DFT results

Compound & Symmetry & Method & Result & experiment \\
\hline
Np₃LiNa₄N₈ & R-3m, no. 166 & r2SCAN shifted to the HSE06 gap & zero-frequency electronic refractive index 2.69; electronic dielectric constant 7.23; refractive index at 589 nm 3.22; static electronic birefringence 0.734; Δn at 589 nm 1.209; direct optical absorption onset E_onset at 1 μm⁻¹ 2.03 eV & - \\
4H-Cu & - & DFT (r2SCAN) & compression modulus 163 GPa & Cu (fcc, Fm-3m): bulk modulus = 138 GPa \\
Zn2SiSe4 & I-42m & DFT (r2SCAN) & average Bader volume of Zn 14.7 Å^3; average Bader volume of Si 8.5 Å^3; average Bader volume of Se 32.5 Å^3 & - \\
In₂PtBa₂ & C2/m, no. 12 & DFT (r2SCAN) & nearest-neighbour bond length d(Pt–In) 2.78 angstrom; nearest-neighbour bond length d(Ba–Pt) 3.33 angstrom & - \\
Li2EuHfF8 & I-4 & DFT (r2SCAN) & F 2p PDOS per atom integrated over occupied states 5.6; centroid of the occupied F 2p PDOS (E_VBM = 0) -8.38 eV & - \\
Sn₆Pt₂Pd & P-3m1, no. 164 & DFT (r2SCAN) & absorptive part of the interband relative permittivity at 0.5 eV 48; absorptive part of the interband relative permittivity at 0.75 eV 37; absorptive part of the interband relative permittivity at 1 eV 28; absorptive part of the interband relative permittivity at 1.25 eV 18; absorptive part of the interband relative permittivity at 1.5 eV 18; absorptive part of the interband relative permittivity at 2 eV 30 & - \\
AlFe₄V₃ & Pmmm, no. 47 & DFT (r2SCAN) & average Bader volume of V 10.4 Å^3; average Bader volume of Fe 15.2 Å^3; average Bader volume of Al 7.9 Å^3 & - \\
TeSe2 & P21/c & r2SCAN+rVV10 shifted to the HSE06 gap & index of refraction at 589 nm approximately perpendicular to the bc-plane 4.00; refractive index along the b axis at 589 nm 4.72; refractive index at 3° from [001] at a wavelength of 589 nm 4.82 & - \\
MnMgGe & Pnma, no. 62 & DFT (r2SCAN) & atomic volume 17.5 Å3/atom & MnMgGe (P4/nmm): volume = 17.14 Å³/atom (diffraction) \\
Zn₃Rh₂Ba & P6/mmm, no. 191 & DFT (r2SCAN) & nearest-neighbour bond length d(Rh–Zn) 2.55 angstrom; nearest-neighbour bond length d(Ba–Rh) 3.37 angstrom & - \\
CoO₂H₂ & C2/m, no. 12 & r2SCAN+U+rVV10 & hole mass along the b-axis 0.80 m_e; a-axis hole effective mass 3.8 m_e & - \\
ScAgAu2Al2 & P-3m1 & DFT (r2SCAN) & electronic density of states at the Fermi level N(E_F) 0.43 per eV per atom & - \\